MoNi (space group P4/nmm) by r2SCAN -> mean density of states in a window of roughly ±0.2 eV centred on E_F 1.208 states/eV per atom, average electron speed at the Fermi level 2.191 10⁵ m/s
aluminum chloride, neutral vacant Cl site (VCl) in a sheet, 32-atom host supercell, Al-rich regime by r2SCAN -> E_f 1.8 eV
HfTiCSi (space group #26), (0 1 0) face, thickness t = 4.8 Å by r2SCAN (remark: doubtful: it includes the strain energy of another functional's geometry) -> surface formation energy 2.1 J m⁻²
Ge2Bi2Te5 (space group Cm) by optB88-vdW (remark: doubtful) -> theoretical band-gap energy 0.2 eV
rutile-type iridium oxide, (1 0 0) face, thickness t = 13.5 Å by optB86b-vdW (remark: doubtful: it includes the strain energy of another functional's geometry) -> surface formation energy 2.4 J m⁻²
MnPdTe2 (space group #164), (11-20) face, thickness t = 6.2 Å by PW91 (remark: doubtful: it includes the strain energy of another functional's geometry) -> surface formation energy 0.5 J m⁻²
Sb2SeTe2 (space group #8), (0 1 0) face, thickness t = 6.3 Å by RPBE+D3 -> WF 4.3 eV
YCu (space group Pm-3m) by PBE -> cell parameter a 3.482 Å, mass density 5.995 g/cm^3, average distance from each atom to its closest neighbor 3.016 Å, mean separation ⟨d⟩ between yttrium and its 8 closest neighbors 3.016 Å [lab value: a = 3.477 Å (300 K)]
Sc2AlN3 (space group #164), (10-10) face, thickness t = 10.8 Å by PBEsol -> CBM depth below vacuum 3.1 eV
pyrite-type palladium diselenide by optB86b-vdW (remark: doubtful: it includes the strain energy of another functional's geometry) -> formation energy -0.3 eV atom⁻¹
rhombohedral bismuth telluride (space group #166), ultrathin sheet, 1L nanosheet by LDA -> CBM depth below vacuum 4.5 eV [lab value: Bi2Te3 (R-3m): electron affinity 5.2 eV]
In2GaAl3N6 (space group #157) by LDA -> m_h* (harmonic average over directions) 0.509 m0, highest phonon frequency at q = 0 for the cell used in the calculation 725.2 cm-1, GaAlN2–InAlN2 mixing energy (P3m1 endmembers as reference) -4.671 meV/atom
NbWSn2S8 (space group #8) by LDA -> mean density of states in a window of roughly ±0.4 eV centred on E_F 0.386 states/eV per atom
ScAsSe2Te (space group R3m), sheet, 1 layer by PBE+D3(BJ) -> cleaving energy 0.6 J m⁻²
gallium antimonide-I, (1 1 0) face, thickness t = 4.3 Å by LDA -> average distance from each atom to its closest neighbor 2.582 Å, film thickness t from the outermost nuclear positions 2.721 Å, shortest interatomic distance 2.582 Å
HfSiO4 (space group Cmmm), (010) surface, 6.5 Å film by revPBE -> CBM depth below vacuum 5.1 eV
ordered Al0.25Ga0.75Sb (space group #215) by PBE -> Voigt–Reuss–Hill shear modulus 28.83 GPa, E_Hill 71.78 GPa, GaSb–AlSb mixing energy (F-43m endmembers as reference) 2.765 meV/atom
Pd6ZnPb (space group P4/mmm), neutral Zn-on-Pd antisite (site 2 of 2), 32-atom cell, from the pure elements by PET-OMAD-S (machine-learned potential) -> E_f -0.8 eV
ordered Hf0.5Ti0.5O2 (space group #11) by PBEsol -> cell parameter a 6.175 Å, b-axis length 3.849 Å, lattice constant c 9.274 Å, mass density 4.376 g/cm^3, average distance from each atom to its closest neighbor 1.881 Å, interaxial angle β in the conventional cell 91.36 degrees [lab value: Hf0.5Ti0.5O2 (Pbcn): density 7.21 g/cm³]
Nb2CN (space group #156), (11-20) face, thickness t = 6.5 Å by r2SCAN -> mean density of states in a window of roughly ±0.2 eV centred on E_F 0.493 states/eV per atom
Sn3SiGe4 (space group P-43m), neutral Si-on-Sn antisite, 32-atom cell, from the pure elements by rev-vdW-DF2 (remark: doubtful: it includes the strain energy of another functional's geometry) -> E_f 0.1 eV
CeRuPO (space group #129), substitutional N impurity at the O site (NO), x_N = 12.5% by PBEsol (remark: doubtful) -> net spin magnetic moment per cell 3.32 μB
ordered Ba0.5Sr0.5F2 (space group #31), (1 0 0) face, thickness t = 6.0 Å by PBE -> surface formation energy 0.5 J m⁻²
Sn2GeSe6 (space group #162), ultrathin sheet, 1L nanosheet by HSE06@PBE -> theoretical minimum vertical band gap 1.428 eV